Calculated properties

[HSE06 hybrid DFT] monoclinic Na2Si3O7 (disodium trisilicate) (space group C2/c): computed Eg^dir = 6.82 eV
[r2SCAN meta-GGA] NaTlS2 (space group R-3m): enthalpy of formation = -0.7 eV/atom
[DFT-LDA] monoclinic PtMn2O6 (space group C2/m): crystallographic density Dx = 7.54 g cm⁻³
[DFT (PBE)] orthorhombic WO2Cl2 (tungsten dioxydichloride) (space group Fmm2): computed Eg^dir = 2.70 eV [experiment: WO2Cl2 (Cc): band gap 2.8 eV (UV-vis diffuse reflectance)]
[r2SCAN fit to orders, Monte Carlo] tetragonal FeMn2AgSe4 (space group I-42m), transition: Curie: Curie temperature TC by total-energy mapping = 578 K
[DFT (PBE)] Sc2Mg5TiNi2 (space group P4/mmm): magnetization M = 0.0 μ_B/atom
[DFT (PBE)] GdHfN2 (space group Fd-3m): magnetization M = 0.0 μ_B/atom
[r2SCAN+rVV10] orthorhombic Bi5TiTb3 (space group Pbcm) (remark: 4f moments left out; the magnetic order is undecided): magnetization M = 0.1 μ_B/atom
[r2SCAN meta-GGA] cubic SnLi (space group Fd-3m): crystallographic density Dx = 4.52 g cm⁻³, cohesive energy (E_coh) = 2.57 eV/atom, density of states at the Fermi level = 0.30 per eV per atom
[HSEsol] tetragonal YLiTe2 (space group I-42d): computed band gap Eg = 2.8 eV
[r2SCAN meta-GGA] hexagonal InNi3H (space group P6_3/mmc), element: H: computed electronic band gap of the fully H-deintercalated structure = 0.00 eV
[r2SCAN meta-GGA] rhombohedral RuFe2ZnO6 (space group R3): crystallographic density Dx = 6.02 g cm⁻³, energy relative to competing phases = 68 meV/atom, cohesive energy (E_coh) = 4.88 eV/atom
[an optimally tuned hybrid (PBE-based)] CaGaSiN3 (space group Cc): tuned short-range exact-exchange mixing parameter = 24.2 %, spread of the Wannier function used for tuning = 1.53 Å²
[r2SCAN+rVV10] Cs2HgFeCl6 (space group Fm-3m): magnetization M = 0.4 μ_B/atom
[HSE06 hybrid DFT] orthorhombic PdSeS (space group P2_12_12_1): computed band gap Eg = 0.6 eV [experiment: PdSeS (PdS2 type): band gap 0.65 eV]
[r2SCAN+rVV10] rhombohedral Ga2BaAs2O7 (space group R32): atomic volume = 17 Å³/atom